Task: estimate the HSE06@PBE result for tetragonal MgSe2Sn (P4mm, no. 99).
Answer: calculated band gap 0.86 eV

Task: estimate the HSE06@PBE result for a two-dimensional structure of Mo2SSe3 (uniaxially strained by +1.6% along a shortest lattice vector).
Answer: calculated band gap 2.07 eV

Task: estimate the PBE result for Sr2TiPbO6 (P4/mmm).
Answer: calculated band gap 1.24 eV

Q: What does PBE give for monoclinic Br3Li4Sb3 (Cm, no. 8)?
A: The calculated band gap is 0.00 eV.

Task: estimate the PBEsol result for monoclinic CdO2Zn (Cm, no. 8) (+1.12% shear deformation between [010] and [100]).
Answer: calculated band gap 0.00 eV

Q: What does PBEsol give for rhombohedral Cl3Cs2GeI3 (R3m, no. 160) (-0.75% uniaxial strain parallel to [0001])?
A: The calculated band gap is 0.23 eV.

Q: What does PBE give for tetragonal AlBa2O6Ta (P4/mmm, no. 123)?
A: The calculated band gap is 0.87 eV.

Task: estimate the PBE0@PBE result for TaNbO5 (Cm) (+6.75% shear strain between [100] and [010]).
Answer: calculated band gap 4.76 eV

Q: What does HSE06@PBE give for trigonal C8Si7Sn (P3m1, no. 156)?
A: The calculated band gap is 1.47 eV.

Task: estimate the PBEsol result for tetragonal O6PbSrTi2 (I-42m, no. 121).
Answer: calculated band gap 1.86 eV
In the lab, Pb0.5Sr0.5TiO3 (alloy) shows an optical gap of 3.55 eV (film).

Task: estimate the PBE0@PBE result for trigonal MoSSe3W (P3m1, no. 156) (under biaxial strain of -2% in the (0001) plane).
Answer: calculated band gap 1.87 eV

Q: What does PBE0 give for wurtzite AlP?
A: The calculated band gap is 3.45 eV.
As measured, AlP (F-43m) has a band gap of 2.45 eV (300 K, indirect absorption edge).

Task: estimate the HSE06@PBE result for monoclinic GeO4Si (P21, no. 4).
Answer: calculated band gap 6.46 eV

Q: What does rev-vdW-DF2 give for trigonal Ge2Te5Ti2 (P-3m1, no. 164) (+1.5% (11-20) biaxial strain, out-of-plane dimension fixed)?
A: The calculated band gap is 0.00 eV.

Q: What does LDA give for hexagonal S2W (P63/mmc, no. 194) (under biaxial strain of +1% in the (0001) plane)?
A: The calculated band gap is 0.81 eV.
In the lab, unstrained S2W (P63/mmc) shows a band gap of 1.35 eV (indirect).

Task: estimate the r2SCAN+D3(BJ) result for trigonal Ga2SeTe (P3m1, no. 156).
Answer: calculated band gap 0.49 eV
When GaTe0.5Se0.5 (alloy, monoclinic, C2/m) is measured, the band gap is 1.8 eV (nanostructure, photoluminescence).